HSE06 hybrid DFT gives ordered PbS$_{0.5}$Se$_{0.5}$ in Pmmm a computed largest energy gap near the Fermi level of 0.777 eV and a computed E$_{gap}$ (HOMO-LUMO) of 0.777 eV. Experiment gives PbS0.5Se0.5 (alloy, Fm-3m) a band gap of 0.33 eV (300 K).

TM gives the W$_{\mathrm{Ti}}$ defect in pyrochlore Lu$_{2}$Ti$_{2}$O$_{7}$ (1 in 8) (remark: doubtful: the moment doesn't fit the electron count, so bands are partly filled on this k-mesh) a computed largest energy gap near the Fermi level of 2.080 eV and a computed E$_{gap}$ (HOMO-LUMO) of 0.000 eV.

vdW-DF3-opt1 predicts that the Ba$_{\mathrm{Ti}}$ defect in tetragonal PbTiO$_{3}$ in P4mm (1 in 8) has a computed largest energy gap near the Fermi level of 1.956 eV and a computed E$_{gap}$ (HOMO-LUMO) of 0.000 eV.

DSH gives the N$_{\mathrm{O}}$ defect (3-fold site) in BaZnO$_{2}$ in Pnma (1 in 16) (remark: doubtful) a computed largest energy gap near the Fermi level of 3.462 eV.

r2SCAN0 predicts that the Te$_{\mathrm{Se}}$ defect (site 2 of 4) in MgCd$_{5}$Se$_{6}$ in R3 (1 in 12) has a computed largest energy gap near the Fermi level of 2.701 eV and a computed E$_{gap}$ (HOMO-LUMO) of 2.701 eV.

HSE06 hybrid DFT predicts that the Lu$_{\mathrm{Cd}}$ defect in chalcopyrite CdGeAs$_{2}$ (1 in 8) has a computed largest energy gap near the Fermi level of 0.537 eV and a computed E$_{gap}$ (HOMO-LUMO) of 0.000 eV. Experiment gives undoped CdGeAs2 (chalcopyrite, I-42d) a band gap of 0.53 eV (298 K).

DFT-LDA predicts that H substituting for O (6-fold site) in A-type Y2O3 in P-3m1 (3.7% H) has a computed largest energy gap near the Fermi level of 4.005 eV and a computed E$_{gap}$ (HOMO-LUMO) of 0.000 eV. When undoped Y2O3 (Ia-3) is measured, the band gap is 5.6 eV (approximate value).

HSE06 hybrid DFT gives Re substituting for Zn in chalcopyrite ZnSnP2 in I-42d (1 in 8) a computed largest energy gap near the Fermi level of 0.273 eV, a computed E$_{gap}$ (HOMO-LUMO) of 0.000 eV, a cell spin magnetic moment of 1 μ_B and a maximum site-projected spin moment of 0.357 μ_B. Experiment gives undoped ZnSnP2 (I-42d) a band gap of 1.66 eV (298 K, direct).

HSE06 hybrid DFT predicts that a neutral Se interstitial in Cd4Se3Te in Amm2 (32-atom cell) has a computed largest energy gap near the Fermi level of 1.394 eV and a computed E$_{gap}$ (HOMO-LUMO) of 1.394 eV.

HSE06 hybrid DFT gives SrVP$_{2}$O$_{8}$ in C2/m (remark: doubtful) a computed largest energy gap near the Fermi level of 2.787 eV.

N12-SX predicts that a neutral Te vacancy (site 5 of 5) in WMo3Se3Te5 in P1 (24-atom cell) has a computed largest energy gap near the Fermi level of 0.536 eV and a computed E$_{gap}$ (HOMO-LUMO) of 0.536 eV.

r2SCAN meta-GGA predicts that RbGd$_{2}$CuS$_{4}$ in Cmcm has a computed largest energy gap near the Fermi level of 1.007 eV and a computed E$_{gap}$ (HOMO-LUMO) of 1.007 eV.

HSE06+D3(BJ) gives the Li$_{\mathrm{Si}}$ defect in CuSiO$_{3}$ in Pmma (25% Li) (remark: not the ground state) a computed largest energy gap near the Fermi level of 1.978 eV, a cell spin magnetic moment of 3 μ_B and a maximum site-projected spin moment of 0.555 μ_B. As measured, undoped CuSiO3 (dehydrated dioptase, R-3) has a band gap of 3.52 eV (powder, 300 K, UV-VIS reflectance).

r2SCAN+D3(BJ)-ATM predicts that W5S7Se3 in Cm has a computed largest energy gap near the Fermi level of 1.190 eV and a computed E$_{gap}$ (HOMO-LUMO) of 1.190 eV. Experiment gives WS1.4Se0.6 (alloy, P63/mmc) an optical gap of 1.81 eV (1 layer, micro-photoluminescence peak).

HISS gives Li$_{11}$PbNb$_{4}$O$_{16}$ in P2 (remark: doubtful) a computed largest energy gap near the Fermi level of 2.676 eV.

DFT (PBEsol) predicts that the neutral V$_{\mathrm{Ga}}$ defect (site 1 of 3) in Ga$_{3}$Al$_{3}$P$_{4}$As$_{2}$ in P3m1 (48-atom cell) (remark: doubtful: the moment doesn't fit the electron count, so bands are partly filled on this k-mesh) has a computed largest energy gap near the Fermi level of 0.945 eV and a computed E$_{gap}$ (HOMO-LUMO) of 0.000 eV.

r2SCAN+rVV10 predicts that the Pb$_{\mathrm{Ga}}$ defect (next to 3 As and 1 P) in ordered GaP$_{0.125}$As$_{0.875}$ in I-42m (1 in 16) has a computed largest energy gap near the Fermi level of 0.496 eV and a computed E$_{gap}$ (HOMO-LUMO) of 0.000 eV.

HSE06 hybrid DFT predicts that a neutral Zn-on-S antisite (next to 1 Cd and 3 Zn) in CdZn3S2Te2 in Pm (32-atom cell) has a computed largest energy gap near the Fermi level of 0.336 eV and a computed E$_{gap}$ (HOMO-LUMO) of 0.336 eV.

HSE06 hybrid DFT predicts that the Al$_{\mathrm{Ge}}$ defect (site 6 of 8) in SnGe$_{8}$Si$_{3}$ in P1 (1 in 16) has a computed largest energy gap near the Fermi level of 0.389 eV and a computed E$_{gap}$ (HOMO-LUMO) of 0.000 eV.

PBE0-1/3 predicts that the neutral V$_{\mathrm{F}}$ defect in CaMnF$_{6}$ in P312 (24-atom cell) has a computed largest energy gap near the Fermi level of 5.703 eV, a computed E$_{gap}$ (HOMO-LUMO) of 5.703 eV, a cell spin magnetic moment of 10 μ_B and a maximum site-projected spin moment of 3.421 μ_B.

HSE06 hybrid DFT gives the neutral V$_{\mathrm{Mg}}$ defect (site 1 of 2) in Mg$_{2}$GeO$_{4}$ in R-3 (42-atom cell) a computed largest energy gap near the Fermi level of 3.117 eV, a computed E$_{gap}$ (HOMO-LUMO) of 0.354 eV, a cell spin magnetic moment of 2 μ_B and a maximum site-projected spin moment of 0.672 μ_B. Experiment gives Mg2GeO4 (spinel, Fd-3m) an optical gap of 5.1 eV (film, spectroscopic ellipsometry).

HSE06 hybrid DFT predicts that P substituting for N (site 1 of 4) in Ba2TaN3 in C2/c (1 in 12) has a computed largest energy gap near the Fermi level of 2.474 eV and a computed E$_{gap}$ (HOMO-LUMO) of 2.474 eV.

HSE06 hybrid DFT predicts that the Ge$_{\mathrm{Sb}}$ defect (site 3 of 3) in Ga$_{6}$AlAsSb$_{6}$ in Imm2 (1 in 12) has a computed largest energy gap near the Fermi level of 0.886 eV and a computed E$_{gap}$ (HOMO-LUMO) of 0.000 eV.

HSE06+D3(BJ) gives Ti$_{2}$Sn$_{3}$S$_{6}$Se$_{4}$ in P3m1 a computed largest energy gap near the Fermi level of 0.812 eV and a computed E$_{gap}$ (HOMO-LUMO) of 0.812 eV.